Rb(H$_2$SeO$_3$)(HSeO$_3$) [P2$_1$2$_1$2$_1$]; DFT (r2SCAN); elastic constant (C44): 13.8 GPa; elastic constant (C55): 12.0 GPa; elastic constant (C66): 10.8 GPa
Zr$_3$Au$_2$Al [P4/mmm]; DFT (r2SCAN); plasma frequency: 5.11 eV; rms Fermi velocity: 5.11 ×10⁵ m/s; resistivity times mean free path: 10.6 ×10⁻¹⁶ Ω m²; lowest plasma frequency: 3.44 eV; highest plasma frequency: 5.77 eV; resistivity times mean free path along best axis: 7.95 ×10⁻¹⁶ Ω m²
FePt [Pmma]; DFT (r2SCAN); shear modulus: 72.2 GPa; Young's modulus: 195 GPa; Poisson ratio: 0.35; density: 14.9 g/cm³; hydrostatic bulk modulus: 212 GPa; universal anisotropy index: 0.92; vs lab value: FePt (P4/mmm): shear modulus = 90.5 GPa (293 K, electromagnetic acoustic resonance), Young's modulus = 237.2 GPa (293 K, electromagnetic acoustic resonance), Poisson's ratio = 0.31 (293 K, electromagnetic acoustic resonance), bulk modulus = 208.1 GPa (293 K, electromagnetic acoustic resonance); FePt (tetraferroplatinum, P4/mmm): density = 15.07 g/cm³
Hf5P6 [C2/m]; DFT (r2SCAN); elastic constant (C11): 217 GPa; elastic constant (C12): 51.2 GPa; elastic constant (C13): 74.7 GPa; elastic constant (C22): 217 GPa; elastic constant (C23): 72.6 GPa; elastic constant (C33): 199 GPa
Y3HfFe8 [R3m]; DFT (r2SCAN); log moment slope with log volume: 0.90; hydrostatic bulk modulus: 114 GPa
SnB$_2$S$_4$ [P2$_1$/c]; DFT (r2SCAN); energy above hull: 19 meV/atom; cohesive energy: 4.40 eV/atom; density: 3.39 g/cm³; formation energy with spin-orbit coupling: -0.473 eV/atom
Y2SnSb [Cmcm]; r²SCAN+rVV10; resistivity times mean free path along worst axis: 65.4 ×10⁻¹⁶ Ω m²
CoNiB2 [Amm2]; DFT (r2SCAN); mean Bader charge (Co): 0.33 e; mean Bader charge (Ni): 0.23 e; mean Bader charge (B): -0.28 e
Y5AgSe8 [F-43m]; r²SCAN+rVV10; mean electron effective mass: 0.59 m_e
Mn2Ir5GeB2 [P4/mbm]; DFT (r2SCAN); states at the Fermi level per eV per atom of its element (Mn 3d): 0.11; states at the Fermi level per eV per atom of its element (Ir 5d): 0.19; states at the Fermi level per eV per atom of its element (Ge 4s): 0.021; states at the Fermi level per eV per atom of its element (Ge 4p): 0.071; states at the Fermi level per eV per atom of its element (B 2p): 0.071
Ag$_2$HgCl$_4$ [I$\bar{4}$]; r²SCAN+rVV10; field gradient Vzz (Cl): 12.3 ×10²¹ V/m²; field gradient's asymmetry (Cl): 0.44; quadrupole coupling size (Cl): 24.2 MHz; highest NQR line (Cl): 12.5 MHz
TiRhGa$_5$ [P4/mmm]; DFT (r2SCAN); permittivity at 633 nm (ε1): 7.2; permittivity at 633 nm (ε2): 20
NaScC₂N₄ [No. 60]; DFT (r2SCAN); electrons per atom (filled shells, Sc 3d): 1.3; band centre from the valence band top (filled shells, Sc 3d): -3.57 eV; electrons per atom (filled shells, C 2p): 1.9; band centre from the valence band top (filled shells, C 2p): -4.67 eV; electrons per atom (filled shells, N 2p): 4.0; band centre from the valence band top (filled shells, N 2p): -3.21 eV
Nb2FeNiSn2 [I-42d]; DFT (r2SCAN); hole mass (in the ab plane): 1.2 m_e; hole mass (along c): 10 m_e
LaScGe [I4/mmm]; DFT (r2SCAN); plasma frequency: 2.07 eV; rms Fermi velocity: 2.91 ×10⁵ m/s; resistivity times mean free path: 35.0 ×10⁻¹⁶ Ω m²; lowest plasma frequency: 1.38 eV; highest plasma frequency: 2.34 eV; resistivity times mean free path along best axis: 27.5 ×10⁻¹⁶ Ω m²
Cu$_5$ZnIn$_2$ [P4/mmm]; DFT (r2SCAN); unscreened plasma energy of free electrons: 8.70 eV; lowest plasmon: 12.85 eV; plasmonic quality −ε1/ε2 at 633 nm: 0.02; sunlight absorbed by an opaque piece: 25 %; daylight through a 10 nm film: 26 %; width of hyperbolic range: 0.00 eV